MACE-MPA-0 (machine-learned potential) run on Hf4NbMoC6 (C2/m) finished: formation enthalpy = -0.8 eV atom⁻¹
TM run on ordered AlP0.25As0.25Sb0.5 (Cm) finished: formation enthalpy = -0.2 eV atom⁻¹
LDA run on ordered GeS0.8Te0.2 (R-3m) (remark: doubtful: it includes the strain energy of another functional's geometry) finished: formation enthalpy = -0.4 eV atom⁻¹
mBEEF run on BaSeO4 (I41/amd) finished: formation enthalpy = -1.9 eV atom⁻¹; vs observed: BaSeO4 (Pnma): formation enthalpy -280 kcal/mol (298 K)
HSE06+D3(BJ) run on ZrSn3Se8 (R-3m) finished: formation enthalpy = -0.7 eV atom⁻¹
PBEsol run on ordered Cd0.25Hg0.5Zn0.25Te0.75S0.25 (Pm) finished: formation enthalpy = -0.3 eV atom⁻¹
r²SCAN+D3(BJ)-ATM run on Ba6ZrTe3Se5 (Fmm2) (remark: doubtful: it includes the strain energy of another functional's geometry) finished: formation enthalpy = -2.1 eV atom⁻¹
PET-MAD-S 1.6 (machine-learned potential) run on MgZn2S2Se (P3m1) finished: formation enthalpy = -1.2 eV atom⁻¹
OFR2 run on ZrSn2O6 (P-31m) finished: formation enthalpy = -2.3 eV atom⁻¹
TPSS run on TiS (Cmcm) (remark: doubtful: it includes the strain energy of another functional's geometry) finished: formation enthalpy = -1.5 eV atom⁻¹; vs observed: TiS (P63/mmc): formation enthalpy -269.8 kJ/mol (thermochemical tables of Kubaschewski et al.)
LDA run on Sc3RuGa3Ge2 (P-62m) finished: formation enthalpy = -0.8 eV atom⁻¹
PET-MAD-S 1.6 (machine-learned potential) run on ordered InP0.25As0.5Sb0.25 (Pmm2) finished: formation enthalpy = -0.3 eV atom⁻¹
r²SCAN+SOC run on Ca2GeSe4 (Ama2) (remark: doubtful: it includes the strain energy of another functional's geometry) finished: formation enthalpy = -1.4 eV atom⁻¹
WC run on ReRuRhGe (F-43m) (remark: doubtful: it includes the strain energy of another functional's geometry) finished: formation enthalpy = 0.3 eV atom⁻¹
SCAN+rVV10 run on ordered Ta0.5Nb1.5Sn (Amm2) finished: formation enthalpy = -0.2 eV atom⁻¹
PBEsol run on ordered TiIn0.5Ga0.5 (P4/mmm) finished: formation enthalpy = -0.4 eV atom⁻¹
PBEsol run on TiV2MoO6 (R3) finished: formation enthalpy = -2.4 eV atom⁻¹
HSE06 run on TaTi3CN3 (P4mm) finished: formation enthalpy = -1.5 eV atom⁻¹
TM run on Ti3WNi2 (P4/mmm) (remark: doubtful: it includes the strain energy of another functional's geometry) finished: formation enthalpy = -0.2 eV atom⁻¹
rVV10 run on AlSiSe (R-3m) finished: formation enthalpy = -0.5 eV atom⁻¹
MACE-MPA-0 (machine-learned potential) run on ZrGe (P6_3/mmc) (remark: doubtful: it relaxed to a cell whose proportions differ from the given one's by over 8%) finished: formation enthalpy = -0.6 eV atom⁻¹
PET-OMAD-S+D3(BJ) (machine-learned potential) run on Al3AsSb2 (I-4m2) finished: formation enthalpy = -0.1 eV atom⁻¹
MACE-MPA-0 (machine-learned potential) run on MoTi3N4 (Pmmm) finished: formation enthalpy = -1.4 eV atom⁻¹
mBEEF run on HgIn2Te3Se (Cm) finished: formation enthalpy = -0.4 eV atom⁻¹
MACE-MPA-0 (machine-learned potential) run on GaAl2As2Sb (Pm) finished: formation enthalpy = -0.3 eV atom⁻¹
r2SCAN run on TlGaPBi (Cc) finished: formation enthalpy = 0.0 eV atom⁻¹
SG4 run on LaPt4Pd (P-6m2) finished: formation enthalpy = -0.7 eV atom⁻¹
rVV10 run on Hf2ZrSnSe4S4 (C2/m) finished: formation enthalpy = -1.2 eV atom⁻¹
SOGGA run on TiNbMo2O6 (R3) (remark: doubtful: it includes the strain energy of another functional's geometry) finished: formation enthalpy = -2.1 eV atom⁻¹
MACE-MPA-0 (machine-learned potential) run on Sr2Ge3Al (P-6m2) finished: formation enthalpy = -0.5 eV atom⁻¹
LDA run on Ba2LaTaO6 (C2/m) (remark: doubtful: it includes the strain energy of another functional's geometry) finished: formation enthalpy = -3.4 eV atom⁻¹
r²SCAN+D3(BJ)-ATM run on CaGaAsO (P6_3mc) finished: formation enthalpy = -1.8 eV atom⁻¹